{"formula": "monoclinic Ba6InN", "sg": "C2/m", "xc": "r²SCAN+rVV10", "volume per atom [Å^3/atom]": 42.2}
{"formula": "tetragonal FePdTeO6", "sg": "P4_2nm", "xc": "r2SCAN", "volume per atom [Å^3/atom]": 11.1}
{"formula": "rutile MoO2", "sg": "P4_2/mnm", "experimental value": "volume 11.02 Å³/atom (diffraction)", "xc": "r²SCAN+U", "volume per atom [Å^3/atom]": 11.6}
{"formula": "Ca2PtGe3", "sg": "P6/mmm", "experimental value": "volume 21.75 Å³/atom (diffraction)", "xc": "r2SCAN", "volume per atom [Å^3/atom]": 21.8}